Computed values

DFT (PBE) gives O₄TaY (Cmmm, orthorhombic) a formation energy per atom of -3.2 eV/atom. Experiment gives O4TaY (M' monoclinic, P2/c) a formation enthalpy of -2067 kJ/mol (powder, 298 K, oxide melt solution calorimetry with literature oxide enthalpies).
TASK predicts that CrF₆K₂Mg (I4/mmm, tetragonal) (external pressure of 5 GPa) has a highest spin magnetic moment among all atomic sites of 3.612 μB.
DFT (PBE) predicts that AlAs₃Ga₂ (P3m1, trigonal) (-1.6% isotropic strain within the (10-10) plane) has a cell volume per atom of 23 Å3/atom.
optB88-vdW predicts that CdO₈Sc₄Zn (F-43m, cubic) (same cell size and shape as CdZnIn₄O₈) (remark: doubtful) has a reciprocal of the direction-averaged inverse hole effective mass of 0.944 m_0.
rev-vdW-DF2 gives BiMnS3 (C2/m) (+1.5% biaxial strain in the (010) plane) a cell volume per atom of 22 Å3/atom.
SevenNet-0 (machine-learned potential) gives CaO₆SrTi₂ (I-42m, tetragonal) (remark: without LO-TO splitting) a highest optical phonon frequency at Γ of 779 1/cm.
DFT (PBEsol) gives Ga₂O₆ScY (P-3m1, trigonal) (-1.5% isotropic strain within the (10-10) plane) a cell volume per atom of 11 Å3/atom.
rSCAN gives Ti2CN (C2/m) a mean density of states in a window of roughly ±0.4 eV centred on E_F of 0.300 states/eV per atom.
MACE-MPA-0 (machine-learned potential) predicts that Mg6CdO7 (R-3m) has a cell volume per atom of 10 Å3/atom.
PBE+U predicts that AgFeMnO₄ (Pnma, orthorhombic) has a formation energy per atom of -1.3 eV/atom.
HSE06 hybrid DFT gives Al₃B₅N₈ (Pm, monoclinic) a calculated VBM–CBM gap of 3.7 eV.
DFT (PBE) gives Li2Ag3In3 (Cm) (-1.5% biaxial strain in the (001) plane) a longest In–neighbour distance in the first coordination sphere of 3.259 Å and a strain perpendicular to the (001) plane of 1.108 %.